Computed values

When the (0 1 0) α-bismuth oxide surface (film thickness 8.1 Å) is calculated with PBE+D4, the calculated energy gap is 2.41 eV. In the lab, bulk Bi2O3 (α, monoclinic, P21/c) shows a band gap of 2.8 eV. We ran DFT (PBEsol) on the (1 0 0) monoclinic sodium azide surface (film thickness 17.7 Å) and found that its calculated energy gap is 4.04 eV. When the (1 1 0) HfSnS₄ surface [Imma, orthorhombic] (film thickness 10.2 Å) is calculated with HSE06@PBE, the calculated energy gap is 1.98 eV. When the (11-20) surface of Cd3ZnS2Se2 [R3m] (4.1 Å film) is calculated with PBE+D3, the calculated energy gap is 2.44 eV. We ran HSE06@PBE on the (0 1 0) In₃AlGa₂P₃As₃ surface [Cm, monoclinic] (film thickness 6.1 Å) and found that its calculated energy gap is 1.00 eV. When the (0 1 0) Pd₂Au₃Ag surface [C2/m, monoclinic] (film thickness 12.8 Å) is calculated with r2SCAN+rVV10, the calculated energy gap is 0.00 eV. We ran PBE0@PBE on the (11-20) α-gallium nitride surface (film thickness 14.3 Å) and found that its calculated energy gap is 3.81 eV. Experimentally, bulk GaN (wurtzite, P63mc) has a band gap of 3.4 eV (at Γ). We ran DFT (PBEsol) on a (100) film of Ba4Sr (about 11 Å thick ({210} on the underlying cubic axes), with Ca for the outermost Ba) and found that its calculated energy gap is 0.00 eV. When the (1 0 0) ordered Sn₀.₅Si₀.₅O₂ surface [P-42₁m, tetragonal] (film thickness 4.5 Å) is calculated with DFT (LDA), the calculated energy gap is 2.37 eV. We ran hybrid DFT (HSE06) on thortveitite-type scandium disilicate and found that its calculated energy gap is 6.34 eV. We ran hybrid DFT (HSE06) on the (0 1 0) PtPdSe₄ surface [P2₁/c, monoclinic] (film thickness 11.8 Å) and found that its calculated energy gap is 0.74 eV. When a sheet of ZrSSe [C2/m] (1 layer) is calculated with HSE06@PBE, the calculated energy gap is 1.69 eV. Measurements on bulk ZrSSe (alloy, P-3m1) find a band gap of 1.32 eV (optical absorption). When BiSbSe₃ [R3m, rhombohedral] is calculated with PBE+D3, the calculated energy gap is 0.00 eV. When the (110) surface of rutile TiO2 [P42/mnm] (9.7 Å film) is calculated with DFT (PBEsol), the calculated energy gap is 1.42 eV. Experimentally, bulk TiO2 (rutile, P42/mnm) has a band gap of 3.1 eV (bulk). When Li₂TaNbO₆ [R3, rhombohedral] is calculated with DFT (PBE), the calculated energy gap is 3.51 eV. We ran DFT (r2SCAN) on MgCd₂Te₃ [I-4m2, tetragonal] and found that its calculated energy gap is 1.70 eV.